Simulation summary

Crystal; Symmetry; Case; Method; Remark; Result; experiment
ordered WS1.5Se0.5; P3m1; biaxially strained by -1.2% in the (0001) plane; PBE+D3(BJ); -; "softest optical mode frequency at q = 0 (negative if unstable) 30.00 cm-1; average high-frequency dielectric constant 12.02; mean long-wavelength refractive index 3.467"; -
beta-tetraphosphorus pentasulfide; -; +1.5% uniaxial deformation along [001], cell otherwise fixed; PBE0; -; calculated minimum direct band gap 4.115 eV; -
CdSe; Fm-3m; -; DFT (PBEsol); -; volume 22.3 A^3/atom; CdSe (P63mc): volume 28.05 Å³/atom (diffraction)
NaK3Te2O6; P-3; biaxially strained by -1.2% in the (0001) plane; DFT (PBEsol); -; strain component in the direction normal to (0001) 0.325 %; -
Zn5S2Se2Te; R3m; -; revPBE; doubtful: it includes the strain energy of another functional's geometry; ΔH_f -0.57 eV per atom; -
dihafnium sulfide; P63/mmc; (11-20) plane strained biaxially by +1%, remaining dimensions unchanged; DFT (PBE); -; "density of electronic states g(E) within roughly 0.2 eV on either side of the Fermi level 0.463 states/eV per atom; strain energy 3.503 meV atom⁻¹; average in-plane stress (tensile positive) 3.136 GPa"; -
Ca4CsAsO3; P-6m2; -; RPBE; -; effective mass of electrons 0.40 mₑ; -
CoV2S2Se2; Cm; -; PET-OMat-S (machine-learned potential); -; ΔH_f -0.69 eV per atom; -
GaInAg2Se4; I-4; biaxially strained by +1.2% in the (110) plane; DFT (PBEsol); -; volume 26.1 A^3/atom; -
TaLaPb2O6; Pmm2; -; DFT (PBEsol); doubtful; harmonic average of the effective mass of holes over crystal directions 1.051 mₑ; -
4H-elemental silver; -; -; MACE-MPA-0 (machine-learned potential); -; "stiffness matrix element C44 22.80 GPa; Poisson's ratio (Hill) 0.351; longitudinal sound velocity v_l (polycrystalline) 3.430 km s⁻¹; transverse elastic wave velocity in the polycrystal 1.644 km s⁻¹; elastic-constant Debye temperature T_D 209.9 K"; "Ag (Fm-3m): transverse speed of sound 1610 m/s (298 K), Debye temperature 215 K (representative value); Ag (fcc): longitudinal speed of sound 3650 m/s, or 3.65 km/s (mode not stated in source); Ag (phase not stated): Poisson's ratio 0.37 (drawn, annealed)"
Co3PtPd8Ni4; R3m; at 16 GPa; DFT (PBEsol); -; net magnetization 0.67 Bohr magnetons per atom; -